Calculated properties

[an optimally tuned hybrid with spin-orbit coupling] SrZn2O3 (Pmn21): calculated band gap Eg = 4.06 eV
[HSE06+D3] Y2GeI2 (R-3m): calculated band gap Eg = 0.47 eV
[r2SCAN] CaHo2ZrN4 (I-4m2) (remark: 4f levels left out): calculated band gap Eg = 0.00 eV
[r²SCAN+rVV10] monoclinic MnSb2S4 (C2/m): calculated band gap Eg = 1.16 eV [lab value: MnSb2S4 (phase not stated): band gap = 1.0 eV (600 to 750 K, thermal gap, electrical conductivity)]
[HSE06] Pb3WO6 (C2/c): calculated band gap Eg = 3.50 eV
[HSE06] Cu3Ga3SnSe8 (P-4): calculated band gap Eg = 1.22 eV
[DD-RSH-CAM with spin-orbit coupling] stannite Cu2ZnSiTe4: calculated band gap Eg = 1.08 eV [lab value: band gap = 1.47 eV (tetragonal)]
[HSE06] Ag2W2O7 (P-1): calculated band gap Eg = 2.78 eV
[HSE06] MgSb2Te4 (R-3m): calculated band gap Eg = 0.60 eV
[G0W0 with spin-orbit coupling] ordered MoTe0.5Se1.5 (P3m1): calculated band gap Eg = 1.03 eV [lab value: MoTe0.5Se1.5 (alloy, P63/mmc): optical gap = 1.42 eV (1 layer, photoluminescence peak)]
[HSE06] La2Bi4O9 (C2): calculated band gap Eg = 2.66 eV
[HSE06] Cd4BeSe5 (I-4): calculated band gap Eg = 1.93 eV